DFT results

β-GaS (space group P6_3/mmc, no. 194)
functional: optB88-vdW
c33: 37.8 GPa
c44: 9.9 GPa
c66: 39.7 GPa
measured: C33 36 GPa, C44 8.1 GPa (β, single crystal, Brillouin scattering), C66 44.3 GPa (Brillouin scattering by Polian et al.)

CsTbCdSe3 (space group Cmcm)
functional: SCAN
a-axis lattice constant: 4.264 Å
b-axis length: 16.072 Å
lattice parameter c: 11.127 Å
measured: a = 4.261, b = 15.832, c = 11.11 Å (153 K, diffraction, on the paper's own axes)

calcium ferrite-type SrIn2O4
functional: revPBE+D3
volume per atom: 13.5 Å³/atom
measured: volume 13.10 Å³/atom (diffraction)

Ba2B10O17 (space group P-1)
functional: r2SCAN0
calculated band gap Eg: 8.77 eV

double perovskite Ba2MgWO6
functional: DFT (PBEsol)
volume per atom: 13.1 Å³/atom
measured: volume 13.35 Å³/atom (diffraction)

Li2In2SiSe6 (space group Cc, no. 9)
functional: r2SCAN+D4
a-axis lattice constant: 12.698 Å
b-axis length: 7.387 Å
lattice parameter c: 12.638 Å
crystallographic angle β: 109.90 deg
measured: a = 12.621, b = 7.379, c = 12.58 Å (single crystal, 296 K, single-crystal diffraction, on the paper's own axes)

chalcopyrite CuAlS2 (space group I-42d, no. 122)
functional: HSE06+D3
c33: 124 GPa
c44: 50.4 GPa
c66: 50.1 GPa

C15 LaPt2
functional: vdW-DF-cx
magnetic moment per atom: 0.00 μ_B/atom

diamond-cubic Ge, structure from r2SCAN relaxation
functional: RPA
incompressibility: 80 GPa
measured: bulk modulus 75 GPa (diamond, single crystal, adiabatic)

α-CeC2
functional: r2SCAN meta-GGA
a-axis lattice constant: 3.812 Å
lattice parameter c: 6.394 Å
measured: a = 3.875, c = 6.477 Å (diffraction)

B1 LaS
functional: optB88-vdW
remark: the same as without the splitting, since it is a metal in optB88-vdW
highest zone-center phonon frequency with LO-TO splitting: 259 cm⁻¹

ordoñezite (ZnSb2O6)
functional: DFT (PBEsol)
volume per atom: 11.4 Å³/atom
measured: volume 11.19 Å³/atom (diffraction)

Sc3CrO6 (space group R-3)
functional: AM05
volume per atom: 11.2 Å³/atom

La2O2Te (space group I4/mmm, no. 139)
functional: RPBE
E_form: -2.89 eV/atom

chalcopyrite AgAlTe2
functional: r2SCAN+D3
a-axis lattice constant: 6.340 Å
lattice parameter c: 12.010 Å
measured: a = 6.309, c = 11.85 Å (chalcopyrite, 298 K)

Sr2CdGe2OS6 (space group P-42_1m, no. 113)
functional: r2SCAN0
volume per atom: 24.1 Å³/atom

phenacite-type Li2MoO4
functional: DFT (PBEsol)
remark: of the electrons alone, at long wavelengths
optical index n: 1.70
Δn: 0.00317

1T-VSe2
functional: vdW-DF-cx
remark: the same as without the splitting, since it is a metal in vdW-DF-cx
highest zone-center phonon frequency with LO-TO splitting: 354 cm⁻¹

VMoO5 (space group P4/n, no. 85)
functional: vdW-DF-cx
a-axis lattice constant: 6.578 Å
lattice parameter c: 4.311 Å
measured: a = 6.608, c = 4.265 Å

BGO (Bi4Ge3O12)
functional: DFT (PBE)
clamped-ion dielectric permittivity ε(∞): 4.53
measured: electronic permittivity 4.335 (cubic eulytite, single crystal, 300 K, IR reflectivity)

Ba4B11O20F (space group Cmc21)
functional: revPBE+D3
E_form: -2.65 eV/atom

HgSb4S8 (space group C2/c)
functional: r2SCAN meta-GGA
calculated band gap Eg: 1.51 eV
measured: band gap 1.68 eV

HoCoO3 (space group Pnma)
functional: MS2
E_form: -2.61 eV/atom

alpha-KHF2 (space group I4/mcm, no. 140)
functional: revTPSS
remark: without LO-TO splitting
ω_max(Γ): 1325 cm⁻¹
measured: highest zone-centre phonon 1450 cm⁻¹ (infrared absorption between 90 and 293 K)